Calculations on ordered GaP₀.₂As₀.₈ (Imm2) (+3% biaxial strain in the (001) plane, other dimensions held) with PBEsol yield an energy relative to the unstrained cell of 18.39 meV/atom and a mean in-plane stress, positive in tension of 4.312 GPa.

Calculations on NbW2Mo4 (C2/m) (+1.6% uniaxial strain along [001]) with r2SCAN yield a calculated band gap of 0.00 eV.

With r2SCAN, we obtain for Bi₂CaSr₂ (Cmc2₁) (remark: doubtful: it relaxed to a cell whose proportions differ from the given one's by over 8%) a shear modulus (Hill average) of 14.24 GPa, a Young's modulus (Hill average) of 35.91 GPa, a Poisson's ratio (Hill average) of 0.261, a longitudinal speed of sound in a polycrystal of 2.877 km/s and a transverse speed of sound in a polycrystal of 1.636 km/s.

Calculations on MnAs₂O₆ (P3̄1m) (spins parallel) with r2SCAN yield a volume of 10.6 Å³ per atom.

Calculations on Ni₄PtPd₂Cr (P4/mmm) with PBEsol (remark: not the ground state; without LO-TO splitting) yield a highest zone-center phonon of 266 cm⁻¹.

With PET-OMat-S (machine-learned potential), we obtain for AlHfN (P4/nmm) an elastic constant C44 of 89.12 GPa, a Poisson's ratio (Hill average) of 0.279, a longitudinal speed of sound in a polycrystal of 5.556 km/s, a transverse speed of sound in a polycrystal of 3.075 km/s and an elastic Debye temperature of 432.8 K.

Calculations on InCr₂C (R3m) with r2SCAN yield a bulk modulus of 179 GPa.

Calculations on LaIn₃As₂ (P3̄m1) (on the lattice of Li3LaAs2) with r2SCAN yield a mean distance to the nearest neighbour of 2.743 Å and a mean distance from the In site to its first shell of neighbours of 2.965 Å.

With rMS-RPBEl, we obtain for TlFe₃Ge₂ (P6/mmm) (remark: not the ground state) a density of states within about 0.2 eV of the Fermi level of 0.550 states/eV per atom, a spin polarisation near the Fermi level of -8.88 % and a largest spin moment on one atom of 1.857 μB.

Calculations on Ag₃Te₆BrCl₂ (P1) with HSE03 (remark: doubtful: the average over energy may be far from the value at the Fermi level itself, and can even change the other way) yield a density of states within about 0.4 eV of the Fermi level of 0.202 states/eV per atom.

Calculations on C4H12I4N2 (P-1) with rVV10 yield a volume of 14.4 Å³ per atom. In experiments on C4H12I4N2 (P-1), the volume is 14.74 Å³/atom (295 K, diffraction).

Calculations on PbTa2O6 (P4/mmm) with optB88-vdW yield a calculated smallest direct gap of 2.609 eV.